Simulation summary

Compound & Symmetry & Case & Theory & Remark & Result & experimental value \\
\hline
ordered Sc0.5Ga0.5N & C2/m & - & DFT-LDA & - & enthalpy of formation -1.35 eV atom⁻¹ & - \\
InAl2NP2 & P3m1 & - & DFT (PBE) & - & volumetric mass density 3.571 g/cc; mean nearest-neighbor separation 2.268 Å; unit cell dimension a 3.729 Å; lattice parameter c 9.452 Å; average distance from the In site to its first coordination shell 2.206 Å & - \\
Fe2CoNi & P4/mmm & +0.5% biaxial strain in the (100) plane & PET-OMat-S (machine-learned potential) & - & E(ε) − E(0) -0.011 meV per atom; average in-plane normal stress (+ tensile, − compressive) -0.011 GPa & - \\
VTi3Si3Ge & Pm & - & PET-OMat-S (machine-learned potential) & - & bulk elastic modulus 144 GPa & - \\
ordered GaTe0.25Se0.75 & P3m1 & +0.8% biaxial strain parallel to (0001) & HSE06@PBE & - & calculated band gap 0.90 eV & - \\
CoMnV2O7 & C2 & - & rev-vdW-DF2 & - & average DOS within approximately ±0.4 eV of the Fermi level 0.479 states/eV per atom; spin polarisation in the vicinity of the Fermi level -40.16 %; maximum local spin moment 4.041 Bohr magnetons & - \\
YScInN3 & Imm2 & - & SevenNet-l3i5 (machine-learned potential) & - & enthalpy of formation -1.10 eV atom⁻¹ & - \\
Ir3Ag2Cu & P3m1 & - & DFT (PBEsol) & doubtful: it includes the strain energy of another functional's geometry & enthalpy of formation 0.23 eV atom⁻¹ & - \\
ordered Sn2.25Si0.75O4 & C222 & +1.5% biaxial strain parallel to (001) & DFT (PBEsol) & doubtful & me* 0.49 m_e & - \\
ZnS & P63mc & on the lattice of ZnSe & DFT (PBE) & - & static dielectric constant κ 12.6 & unstrained ZnS (cubic, F-43m): static permittivity 8.2 (single crystal, free (constant stress)) \\
BaFCl & P4/nmm & - & PBEsol+D3(BJ) & - & mean atomic volume 22.0 Å^3/atom & volume 23.25 Å³/atom (diffraction) \\
HfSi2N4 & Pm & - & HSE06@PBE & - & calculated smallest direct gap 3.794 eV & - \\